compound  symmetry  case  observed  method  remark  volume [Å³/atom]
Ag3CdPt6  Pm  -  -  DFT-PBEsol  -  15.6
IrNbTa2  Ama2  -  -  DFT (LDA)  -  16.3
As2AuGe  C2/m  20 GPa  -  r2SCAN-L  -  17.1
Li2SrSiO4  I-42m  -  -  PBEsol+D3  -  10.9
Ag2O4SiZn  Pc  -1% [001] uniaxial strain  unstrained Ag2O4SiZn (Pc): volume = 12.98 Å³/atom (diffraction)  hybrid DFT (HSE06)  -  13.2
C2Ge2Si3  R3m  -  -  GFN1-xTB (tight binding)  -  16.4
Sn3MgO4  Amm2  -  -  rVV10  -  18.5
KRbS2Tl2  Pm  -  -  SevenNet-0 (machine-learned potential)  doubtful: it relaxed to a cell whose proportions differ from the given one's by over 8%  36.0
KS3Tl  Cmc2_1  -  -  DFT (LDA)  -  23.7
Hg2SeSn2Te3  R3m  -  -  r2SCAN+rVV10  -  28.1
Mo3TaTi2  Cmmm  -1% [100] uniaxial strain  -  DFT-PBEsol  -  15.7
HgSSe4Zn4  R3m  -  -  DFT (r2SCAN)  -  23.3
chalcopyrite In0.5Ga0.5As  -  -  -  BEEF-vdW  -  27.0
Ti2LiSb3  P-4m2  -  -  LAK  -  21.0
Mo2V5  I4/mmm  -  -  HSE03  -  13.7
Au2S4SiZn  Pmn2_1  (001) biaxial strain, ε = -2.4%  -  hybrid DFT (HSE06)  -  21.1